Simulation summary

When ZrTi3Te8 [R-3m] (-1.5% uniaxial strain along [1-100], other dimensions held) is calculated with HSE06+D3(BJ), the theoretical E<sub>gap</sub> is 0.00 eV.
We ran rev-vdW-DF2 on HfPt<sub>2</sub>Se<sub>3</sub>Te<sub>3</sub> [No. 156] and found that its DOS near E<sub>F</sub> (about ±0.2 eV) is 0.273 states/eV per atom.
We ran DFT-PBEsol on Cs<sub>2</sub>Pd<sub>2</sub>PtSe<sub>4</sub> [No. 69] (ε<sub>biax</sub> = +1.5% in the (010) plane) (remark: doubtful) and found that its low-frequency dielectric constant is 10.7.
When HgMoO<sub>4</sub> [No. 15] (ε<sub>biax</sub> = -1.2% in the (100) plane) is calculated with DFT (r2SCAN), the theoretical direct band gap is 2.779 eV.
When ordered Ge<sub>0.25</sub>Si<sub>0.75</sub> [No. 148] (uniaxially strained by +0.5% along [0001]) is calculated with DFT-PBEsol, the atomic volume is 18.6 Å³ per atom.
When ZnSiN<sub>2</sub> [No. 122] is calculated with WC (remark: without LO-TO splitting), the highest optical phonon frequency at Γ is 890 cm^-1.
Experimentally, PbHfO3 (Pbam) has a volume of 14.12 Å³/atom (diffraction). We ran PET-OMat-S (machine-learned potential) on PbHfO<sub>3</sub> [No. 148] and found that its atomic volume is 18.0 Å³ per atom.
We ran BEEF-vdW on ordered Sn<sub>0.1</sub>Ge<sub>0.3</sub>Si<sub>0.6</sub> [No. 44] (remark: without LO-TO splitting) and found that its highest optical phonon frequency at Γ is 467 cm^-1.
When ordered AlP<sub>0.75</sub>Sb<sub>0.25</sub> [No. 160] (uniaxial ε_[0001] = +2.4%, ε<sub>⊥</sub> = 0) is calculated with PET-MAD-S 1.6 (machine-learned potential), the E<sub>strain</sub> is 5.601 meV per atom and the uniaxial stress (+ tensile, − compressive) is 3.323 GPa.
When In<sub>2</sub>HfBr<sub>6</sub> [No. 12] is calculated with DFT-PBEsol (remark: without LO-TO splitting), the highest optical phonon frequency at Γ is 201 cm^-1.
We ran r2SCAN+D3(BJ) on PbHgBr<sub>2</sub>I<sub>2</sub> [No. 12] and found that its atomic volume is 36.2 Å³ per atom.
When Li2ThGeSe4 [P2/m] is calculated with DFT-PBEsol, the enthalpy of formation is -1.16 eV atom⁻¹.
We ran DFT (r2SCAN) on Mg<sub>2</sub>YNbO<sub>6</sub> [No. 146] and found that its low-frequency dielectric constant is 17.2.
We ran GW (G0W0 from HSE06) on ordered CuIn<sub>0.5</sub>Ga<sub>0.5</sub>O<sub>2</sub> [No. 12] and found that its theoretical E<sub>gap</sub> is 2.31 eV.
When Sr<sub>2</sub>CuNi<sub>2</sub> [No. 71] is calculated with DFT (r2SCAN), the theoretical E<sub>gap</sub> is 0.00 eV.
When BaSbAsO<sub>6</sub> [No. 149] is calculated with DFT (r2SCAN), the conduction-band effective mass is 0.45 m0.